Calculations on ordered Ge<sub>2.5</sub>Si<sub>0.5</sub>N<sub>4</sub> in No. 82 (+1% biaxial strain in the (001) plane, other dimensions held) with DFT-PBEsol yield a mean in-plane stress σ<sub>∥</sub> (positive = tensile) of 4.365 GPa.
With DFT-r2SCAN, we obtain for a sheet of GeSe2 (+3.2% biaxial strain in its plane) (remark: without LO-TO splitting) a highest phonon wavenumber at q = 0 (without LO–TO splitting) of 295 1/cm.
With DFT-PBE, we obtain for BeHfSi in P63/mmc an average volume per atom of 14.2 A^3/atom.
With GLLB-SC, we obtain for CdS in No. 186 a hole effective mass m<sub>h</sub>* harmonically averaged over directions of 0.410 m0. In the lab, CdS (wurtzite, P63mc) shows a hole mass of 0.8 m_e.
Calculations on AlNbBi2Cl2 in No. 10 with rev-vdW-DF2 yield an average DOS within approximately ±0.2 eV of the Fermi level of 0.687 states/eV per atom.
With MS2, we obtain for 1T-PtSe2 in P-3m1 an average DOS within approximately ±0.2 eV of the Fermi level of 0.180 states/eV per atom.
Calculations on NbMoSe2S2 in P-6m2 with GFN1-xTB (tight binding) yield a lowest zone-centre optic mode frequency (negative when imaginary) of 10.33 1/cm.
With rev-vdW-DF2, we obtain for 21R-CSi in No. 160 a formation energy from the elements of -0.26 eV/atom. In experiments on CSi (β, cubic, F-43m), the formation enthalpy is -65.3 kJ/mol, or -0.338 eV/atom (298 K).
Calculations on CoNiTiY in No. 26 with DFT-PBE yield a theoretical density of 6.271 g/cm3, a mean nearest-neighbour distance of 2.494 Å, a lattice constant a of 4.154 Å, a unit-cell parameter b of 5.097 Å, a cell length c of 6.365 Å and a mean Ti-site bond distance (CN = 7) of 2.683 Å.
With DFT (LDA), we obtain for MoRu in No. 187 (+1% uniaxial strain along [11-20]) an average DOS within approximately ±0.2 eV of the Fermi level of 0.916 states/eV per atom and a mean magnitude of the group velocity on the Fermi surface of 5.016 10⁵ m/s.
With DFT-PBE, we obtain for PdCo2PtGe2 in P-6m2 an average volume per atom of 14.0 A^3/atom.
Calculations on C<sub>2</sub>Ta<sub>3</sub>V in No. 194 with MACE-MPA-0 (machine-learned potential) yield an elastic stiffness constant C<sub>44</sub> of 62.88 GPa, a Hill-averaged Poisson ratio of 0.358, an aggregate compressional wave velocity V<sub>P</sub> of 5.340 km s⁻¹, a transverse wave speed c<sub>T</sub> in a polycrystalline solid of 2.508 km s⁻¹ and a θ<sub>D</sub> from elastic constants of 354.0 K.
With vdW-DF-cx, we obtain for Rb2Pt3S4 in Fmmm a calculated band gap E<sub>g</sub> of 1.36 eV.
With DFT-r2SCAN, we obtain for CaGeP<sub>2</sub> in No. 156 a mean magnitude of the group velocity on the Fermi surface of 1.913 10⁵ m/s.
Calculations on CdPTe<sub>3</sub> in No. 12 with PBE+D3(BJ) yield a lattice constant a of 6.967 Å, a unit-cell parameter b of 12.06 Å, a cell length c of 7.434 Å, a theoretical density of 5.874 g/cm3, a mean nearest-neighbour distance of 2.526 Å and an angle β between the conventional lattice vectors a and c of 107.8 deg.
With DFT-PBE, we obtain for FeLiMnNi in No. 47 an average DOS within approximately ±0.2 eV of the Fermi level of 0.767 states/eV per atom, a mean magnitude of the group velocity on the Fermi surface of 2.933 10⁵ m/s, a degree of spin polarisation around E<sub>F</sub> of -60.28 % and a maximum site-projected spin moment of 3.446 μB.
Calculations on AsMn<sub>3</sub>O<sub>7</sub> in No. 160 with PBE+U yield a formation energy from the elements of -1.79 eV/atom.
With PBE+D3(BJ), we obtain for CrS<sub>4</sub>V in No. 10 an average volume per atom of 16.1 A^3/atom.
With DFT-PBE, we obtain for V3InN4 in Pm-3m (remark: not the ground state; doubtful) an elastic stiffness constant C<sub>11</sub> of 381.1 GPa, a Hill-averaged Poisson ratio of 0.282 and an aggregate compressional wave velocity V<sub>P</sub> of 7.495 km s⁻¹.
Calculations on an ultrathin sheet of GeS with DFT-PBEsol yield a VBM depth below vacuum of 4.42 eV.
Calculations on Al<sub>5</sub>AsN<sub>2</sub>P<sub>2</sub> in No. 119 with MACE-MPA-0 (machine-learned potential) (remark: doubtful: it relaxed to a cell whose proportions differ from the given one's by over 8%) yield an elastic stiffness constant C<sub>44</sub> of 59.21 GPa.
Calculations on a sheet of InBr with HSE06@PBE yield a calculated band gap E<sub>g</sub> of 3.08 eV.
With PET-OMat-S (machine-learned potential), we obtain for AlBiLa<sub>2</sub>O<sub>6</sub> in No. 123 (remark: without LO-TO splitting) a highest phonon wavenumber at q = 0 (without LO–TO splitting) of 773 1/cm.
With DFT-PBE, we obtain for an ultrathin sheet of OSn a VBM depth below vacuum of 5.36 eV.
Calculations on AsBrHg<sub>2</sub> in No. 166 with DFT-PBE yield an average volume per atom of 26.6 A^3/atom.
Calculations on RhCo in P3m1 with MACE-MPA-0 (machine-learned potential) yield an elastic stiffness constant C<sub>44</sub> of 95.57 GPa, a Hill-averaged Poisson ratio of 0.288, an aggregate compressional wave velocity V<sub>P</sub> of 6.068 km s⁻¹, a transverse wave speed c<sub>T</sub> in a polycrystalline solid of 3.312 km s⁻¹ and a θ<sub>D</sub> from elastic constants of 469.1 K.
With PET-MAD-S 1.6+D3(BJ) (machine-learned potential), we obtain for H in No. 139 (+2.4% uniaxial strain along [001]) a strain energy of 0.168 meV per atom and a uniaxial stress (tension positive) of 0.091 GPa.
Calculations on 2H-Si<sub>0.5</sub>Ge<sub>0.5</sub> (-1.2% uniaxial strain along [11-20]) with DFT-PBEsol yield a strain energy of 1.510 meV per atom and a uniaxial stress (tension positive) of -1.856 GPa.
With MS2, we obtain for BCZn in No. 187 (remark: doubtful) a mean magnitude of the group velocity on the Fermi surface of 8.859 10⁵ m/s.
With DFT-PBEsol, we obtain for PdSi<sub>2</sub>Ti in No. 31 (+0.5% uniaxial strain along [001]) a lattice constant a of 3.906 Å, a unit-cell parameter b of 5.712 Å, a cell length c of 5.067 Å, a theoretical density of 6.182 g/cm3, a mean nearest-neighbour distance of 2.527 Å and a minimum first-shell coordination distance d<sub>min</sub> of Si of 2.506 Å.
With CHGNet 0.3.0 (machine-learned potential), we obtain for TaW in No. 65 (remark: without LO-TO splitting) a highest phonon wavenumber at q = 0 (without LO–TO splitting) of 88 1/cm.
Calculations on CrCuS<sub>2</sub> in No. 160 (+1% biaxial strain in the (0001) plane) with DFT-r2SCAN yield a maximum site-projected spin moment of 3.064 μB, a strain energy of 1.583 meV per atom and a mean in-plane stress σ<sub>∥</sub> (positive = tensile) of 1.677 GPa. Experiment gives unstrained CrCuS2 (R3m) an ordered moment of 2.37 μB (for Cr, by neutron diffraction).